LaPt5 (P6/mmm): theory against experiment

Lattice constant c. Calculations give 4.407 Å with DFT (r2SCAN), 4.438 Å with DFT (PBE) and 4.375 Å with DFT (PBEsol). In the lab it is 4.388 Å, 4.38 Å (quoted from Pearson's handbooks) and 4.381 Å (polycrystal, X-ray diffraction).